{"compound": "SrZnOTe", "space_group": "P3m1", "method": "r²SCAN", "magnetization M [μ_B/atom]": 0.00}
{"compound": "tetragonal Fe3Se", "space_group": "#129", "method": "r²SCAN", "remark": "the magnetic order is undecided", "maximum local moment m_max [Bohr magnetons]": 2.91, "saturation magnetisation μ_0M_s [T]": 1.51, "abs(P(EF)) [%]": 3, "FM stabilisation energy against the most favourable competing order [meV per magnetic atom]": 2.3}
{"compound": "rhombohedral ZnAl10O16", "space_group": "#160", "method": "r²SCAN", "cell volume per atom [Å3/atom]": 9.3}
{"compound": "tetragonal Tl4CdNb2O8", "space_group": "#81", "method": "HSE", "cell volume per atom [Å3/atom]": 24.9}
{"compound": "tetragonal IrZn2", "space_group": "#139", "method": "r2SCAN+rVV10", "crystallographic density Dx [g cm⁻³]": 13.32, "E_hull (compound itself excluded from the hull) [meV/atom]": 61, "cohesive energy (E_coh) [eV/atom]": 3.88, "DOS at the Fermi level [per eV per atom]": 0.23}
{"compound": "tetragonal ZnGa2GeN4", "space_group": "#121", "method": "HSE", "calculated smallest valence-to-conduction band separation at the same k-point [eV]": 3.00, "crystallographic density Dx [g cm⁻³]": 6.10, "E_hull (compound itself excluded from the hull) [meV/atom]": 9, "measured": "ZnGa2GeN4 (alloy, P63mc): band gap = 3.02 eV"}
{"compound": "cubic HfVF6", "space_group": "#225", "method": "HSE", "calculated electronic band gap [eV]": 3.81}
{"compound": "paraelectric LiNbO3", "space_group": "#167", "method": "HSE", "calculated smallest valence-to-conduction band separation at the same k-point [eV]": 4.11, "crystallographic density Dx [g cm⁻³]": 4.67, "E_hull (compound itself excluded from the hull) [meV/atom]": 32, "measured": "LiNbO3 (R3c): smallest direct gap = 4.12 eV (optical absorption), density = 4700 kg/m³, or 4.7 g/cm³ (single crystal, trigonal 3m)"}
{"compound": "orthorhombic MgCrIrS4", "space_group": "#74", "method": "r²SCAN", "magnetization M [μ_B/atom]": 0.00}
{"compound": "orthorhombic HfNbC", "space_group": "#31", "method": "Ziman's formula (on r2SCAN's electron-phonon coupling, with PBEsol's spin-orbit correction)", "temperature coefficient of resistivity (TCR) due to electron-phonon scattering at room temperature [% per K]": 0.400}
{"compound": "orthorhombic CsYZnTe3", "space_group": "#63", "method": "r²SCAN", "bulk modulus K [GPa]": 20}
{"compound": "monoclinic Al3AsSe2S (010)", "space_group": "#8", "method": "r2SCAN+rVV10", "surface energy σ [J m⁻²]": 0.72}
{"compound": "La2BiSbO4Se2", "space_group": "Amm2", "method": "r²SCAN", "formation energy from the elements [eV/atom]": -2.25}
{"compound": "Ag2HgCd2", "space_group": "I4/mmm", "method": "r2SCAN+rVV10", "plasma frequency ωp along a [eV]": 8.17, "ωp (E ∥ b) [eV]": 8.17, "ħω_p,c [eV]": 7.99, "largest principal value of the plasma frequency tensor [eV]": 8.17}
{"compound": "orthorhombic WCoB", "space_group": "#62", "method": "GGA-PBEsol", "bulk modulus K [GPa]": 358}
{"compound": "tetragonal Fe5OsBe4Si6", "space_group": "#123", "method": "GGA-PBEsol", "formation energy from the elements [eV/atom]": -0.47}